PBEsol run on ordered SnS₀.₇₅Se₀.₂₅ in Cmmm, under biaxial strain of +2.25% in the (001) plane finished: a-axis lattice constant = 8.374 Å, unit-cell parameter b = 11.85 Å, c-axis length = 4.031 Å, density = 5.397 g/cm³, average nearest-neighbor distance ⟨d_NN⟩ = 2.895 Å, shortest S–X distance (X in the first shell) = 2.862 Å
PBEsol run on NbVO₄ in Cmmm, under biaxial strain of +0.5% in the (001) plane finished: a-axis lattice constant = 6.604 Å, unit-cell parameter b = 6.696 Å, c-axis length = 2.949 Å, density = 5.293 g/cm³, average nearest-neighbor distance ⟨d_NN⟩ = 1.983 Å, shortest Nb–X distance (X in the first shell) = 1.995 Å
r2SCAN run on TiZrHfN₃ in P3m1 finished: a-axis lattice constant = 3.158 Å, c-axis length = 7.693 Å, density = 8.989 g/cm³, average nearest-neighbor distance ⟨d_NN⟩ = 2.204 Å, shortest N–X distance (X in the first shell) = 2.152 Å, distance from N to its farthest first-shell neighbor = 2.308 Å
PBEsol run on GaCoCu₂ in Fm3̄m finished: a-axis lattice constant = 5.707 Å, density = 9.138 g/cm³, average nearest-neighbor distance ⟨d_NN⟩ = 2.471 Å
PBEsol run on WMnO₄ in P2/c, under biaxial strain of +1.5% in the (100) plane finished: a-axis lattice constant = 4.675 Å, unit-cell parameter b = 5.808 Å, c-axis length = 5.051 Å, density = 7.335 g/cm³, average nearest-neighbor distance ⟨d_NN⟩ = 1.893 Å, shortest W–X distance (X in the first shell) = 1.808 Å; vs experiment: WMnO4 (P2/c): a = 4.83, b = 5.76, c = 4.994 Å (X-ray diffraction, on the paper's own axes); unstrained WMnO4 (huebnerite, P2/c): density 7.2 g/cm³ (mineral, from specific gravity)
PBEsol run on CoAl2 in P-3m1, at 4 GPa finished: a-axis lattice constant = 2.723 Å, c-axis length = 6.014 Å, density = 4.854 g/cm³, average nearest-neighbor distance ⟨d_NN⟩ = 2.412 Å
rev-vdW-DF2 run on GeBi₂Sb₂Te₇ in P3̄m1 finished: a-axis lattice constant = 4.347 Å, c-axis length = 23.76 Å, density = 6.947 g/cm³, average nearest-neighbor distance ⟨d_NN⟩ = 3.060 Å, shortest Te–X distance (X in the first shell) = 3.011 Å, distance from Te to its farthest first-shell neighbor = 3.255 Å
PBE run on MnP₂FeO₆ in R3, under biaxial strain of -1.5% in the (0001) plane finished: a-axis lattice constant = 5.539 Å, c-axis length = 17.22 Å, density = 2.926 g/cm³, average nearest-neighbor distance ⟨d_NN⟩ = 1.658 Å, shortest Mn–X distance (X in the first shell) = 2.024 Å, distance from Mn to its farthest first-shell neighbor = 2.024 Å
r2SCAN run on Pd₂GeIn in C222, P = 7.5 GPa finished: a-axis lattice constant = 2.934 Å, unit-cell parameter b = 8.538 Å, c-axis length = 5.238 Å, density = 10.13 g/cm³, average nearest-neighbor distance ⟨d_NN⟩ = 2.590 Å, shortest Pd–X distance (X in the first shell) = 2.569 Å
PBE run on AlGa₂NSb₂ in I4̄m2, under biaxial strain of -1% in the (110) plane finished: a-axis lattice constant = 3.983 Å, c-axis length = 17.21 Å, density = 5.160 g/cm³, average nearest-neighbor distance ⟨d_NN⟩ = 2.393 Å, shortest Sb–X distance (X in the first shell) = 2.611 Å, distance from Sb to its farthest first-shell neighbor = 2.642 Å
PBEsol run on Ca₃BN₃ in P4/mmm finished: a-axis lattice constant = 3.525 Å, c-axis length = 8.072 Å, density = 2.865 g/cm³, average nearest-neighbor distance ⟨d_NN⟩ = 1.895 Å, shortest N–X distance (X in the first shell) = 1.353 Å, distance from N to its farthest first-shell neighbor = 2.493 Å; vs experiment: a = 3.549, c = 8.214 Å (diffraction)
PBE run on Sn₅SbAs₆ in Cm, under biaxial strain of -0.5% in the (100) plane finished: a-axis lattice constant = 7.323 Å, unit-cell parameter b = 11.99 Å, c-axis length = 7.830 Å, density = 6.189 g/cm³, average nearest-neighbor distance ⟨d_NN⟩ = 2.708 Å, shortest Sb–X distance (X in the first shell) = 2.691 Å
PBE run on SrTiO3 in Amm2, +3% uniaxial strain along [001] finished: a-axis lattice constant = 3.894 Å, unit-cell parameter b = 5.597 Å, c-axis length = 5.781 Å, density = 4.837 g/cm³, average nearest-neighbor distance ⟨d_NN⟩ = 2.041 Å, shortest Sr–X distance (X in the first shell) = 2.660 Å; vs experiment: unstrained SrTiO3 (cubic perovskite, Pm-3m): density 5.14 g/cm³
PBEsol run on Ni2Cu3 in C2/m, +0.75% biaxial strain in the (100) plane finished: a-axis lattice constant = 8.263 Å, unit-cell parameter b = 2.503 Å, c-axis length = 6.140 Å, density = 9.318 g/cm³, average nearest-neighbor distance ⟨d_NN⟩ = 2.464 Å, shortest Ni–X distance (X in the first shell) = 2.448 Å
PBE run on SnCuAg₂ in P3m1 finished: a-axis lattice constant = 3.110 Å, c-axis length = 8.929 Å, density = 8.837 g/cm³, average nearest-neighbor distance ⟨d_NN⟩ = 2.773 Å
PBEsol run on TaAs in I4₁md finished: a-axis lattice constant = 3.432 Å, c-axis length = 11.60 Å, density = 12.44 g/cm³, average nearest-neighbor distance ⟨d_NN⟩ = 2.597 Å, shortest Ta–X distance (X any atom) = 2.597 Å; vs experiment: a = 3.435, c = 11.641 Å (body-centred tetragonal NbAs type, literature crystal structure determination)
PBE+U run on Rh₅Gd₂B₄ in Fmmm finished: a-axis lattice constant = 5.471 Å, unit-cell parameter b = 9.822 Å, c-axis length = 11.33 Å
PBE+D3(BJ) run on SnMgO₂ in P4mm, P = 2 GPa finished: a-axis lattice constant = 3.917 Å, c-axis length = 12.50 Å, density = 4.544 g/cm³, average nearest-neighbor distance ⟨d_NN⟩ = 2.093 Å, shortest Sn–X distance (X in the first shell) = 2.240 Å, distance from Sn to its farthest first-shell neighbor = 2.271 Å
r2SCAN run on NbZrPb₂O₆ in P4/mmm, P = 8 GPa finished: a-axis lattice constant = 5.735 Å, c-axis length = 4.059 Å, density = 8.638 g/cm³, average nearest-neighbor distance ⟨d_NN⟩ = 2.174 Å, shortest O–X distance (X in the first shell) = 1.983 Å, distance from O to its farthest first-shell neighbor = 2.072 Å
r2SCAN run on InS in I4/mcm, +0.75% uniaxial strain along [110] finished: a-axis lattice constant = 7.893 Å, c-axis length = 6.605 Å, density = 4.742 g/cm³, average nearest-neighbor distance ⟨d_NN⟩ = 2.696 Å, shortest S–X distance (X in the first shell) = 2.494 Å, distance from S to its farthest first-shell neighbor = 2.495 Å; vs experiment: unstrained InS (orthorhombic, Pnnm): density 5.2 g/cm³ (298 K)
PBE run on HfTaSi in Amm2, -1.5% uniaxial strain along [010] finished: a-axis lattice constant = 4.492 Å, unit-cell parameter b = 3.472 Å, c-axis length = 13.47 Å, density = 12.25 g/cm³, average nearest-neighbor distance ⟨d_NN⟩ = 2.767 Å, shortest Ta–X distance (X in the first shell) = 2.686 Å
PBEsol run on Mo₂VCsO₈ in P3̄m1, P = 4 GPa finished: a-axis lattice constant = 5.601 Å, c-axis length = 7.307 Å, density = 4.214 g/cm³, average nearest-neighbor distance ⟨d_NN⟩ = 1.875 Å, shortest Cs–X distance (X in the first shell) = 2.972 Å, distance from Cs to its farthest first-shell neighbor = 3.241 Å; vs experiment: Mo2VCsO8 (P-3m1) at ambient pressure: a = 5.662, c = 7.976 Å (diffraction)
PBEsol run on chalcopyrite MgSiAs2 in I-42d finished: a-axis lattice constant = 5.938 Å, c-axis length = 10.61 Å, density = 3.590 g/cm³, average nearest-neighbor distance ⟨d_NN⟩ = 2.425 Å; vs experiment: a = 5.908, c = 10.6 Å
r2SCAN run on In₆Sb₅N in P31m, under biaxial strain of -2.4% in the (0001) plane finished: a-axis lattice constant = 7.491 Å, c-axis length = 7.364 Å, density = 6.087 g/cm³, average nearest-neighbor distance ⟨d_NN⟩ = 2.527 Å, shortest N–X distance (X in the first shell) = 2.183 Å, distance from N to its farthest first-shell neighbor = 2.202 Å
LDA run on Ni₂Pd₃Co in C2/m, uniaxial [001] strain of -3% finished: a-axis lattice constant = 13.55 Å, unit-cell parameter b = 2.669 Å, c-axis length = 4.280 Å, density = 11.19 g/cm³, average nearest-neighbor distance ⟨d_NN⟩ = 2.519 Å, shortest Pd–X distance (X in the first shell) = 2.518 Å
PBEsol run on Sb₂FeGaO₆ in R3, under biaxial strain of -3% in the (0001) plane finished: a-axis lattice constant = 5.388 Å, c-axis length = 14.16 Å, density = 6.508 g/cm³, average nearest-neighbor distance ⟨d_NN⟩ = 1.941 Å, shortest O–X distance (X in the first shell) = 1.898 Å, distance from O to its farthest first-shell neighbor = 2.151 Å
PBE+U run on YVO4 in I41/amd finished: a-axis lattice constant = 7.205 Å, c-axis length = 6.358 Å; vs experiment: a = 7.107, c = 6.303 Å (295 K, powder XRD)
PBE run on ordered Hf₀.₇₅Zr₀.₂₅N in I4/mmm, under biaxial strain of +2.4% in the (110) plane finished: a-axis lattice constant = 4.576 Å, c-axis length = 9.325 Å, density = 11.62 g/cm³, average nearest-neighbor distance ⟨d_NN⟩ = 2.288 Å, shortest N–X distance (X in the first shell) = 2.288 Å, distance from N to its farthest first-shell neighbor = 2.369 Å
PBEsol run on ordered AlP₀.₅Sb₀.₅ in P4̄m2 finished: a-axis lattice constant = 4.100 Å, c-axis length = 5.817 Å, density = 3.510 g/cm³, average nearest-neighbor distance ⟨d_NN⟩ = 2.470 Å
r2SCAN run on WVN₂ in Pmm2, uniaxial [001] strain of -2.4% finished: a-axis lattice constant = 2.771 Å, unit-cell parameter b = 2.832 Å, c-axis length = 4.738 Å, density = 11.73 g/cm³, average nearest-neighbor distance ⟨d_NN⟩ = 2.102 Å, shortest V–X distance (X in the first shell) = 2.093 Å
r2SCAN run on NiCo₄Si₁₀ in Immm, under biaxial strain of +1.6% in the (001) plane finished: a-axis lattice constant = 3.822 Å, unit-cell parameter b = 5.401 Å, c-axis length = 18.56 Å, density = 4.987 g/cm³, average nearest-neighbor distance ⟨d_NN⟩ = 2.297 Å, shortest Co–X distance (X in the first shell) = 2.286 Å
r2SCAN run on PtTiSe₂Te₂, sheet, +1% uniaxial strain along the shortest lattice vector finished: a-axis lattice constant = 3.782 Å, unit-cell parameter b = 6.257 Å, average nearest-neighbor distance ⟨d_NN⟩ = 2.577 Å, thickness between the outermost atoms = 3.436 Å, shortest Ti–X distance (X in the first shell) = 2.510 Å, distance from Ti to its farthest first-shell neighbor = 3.326 Å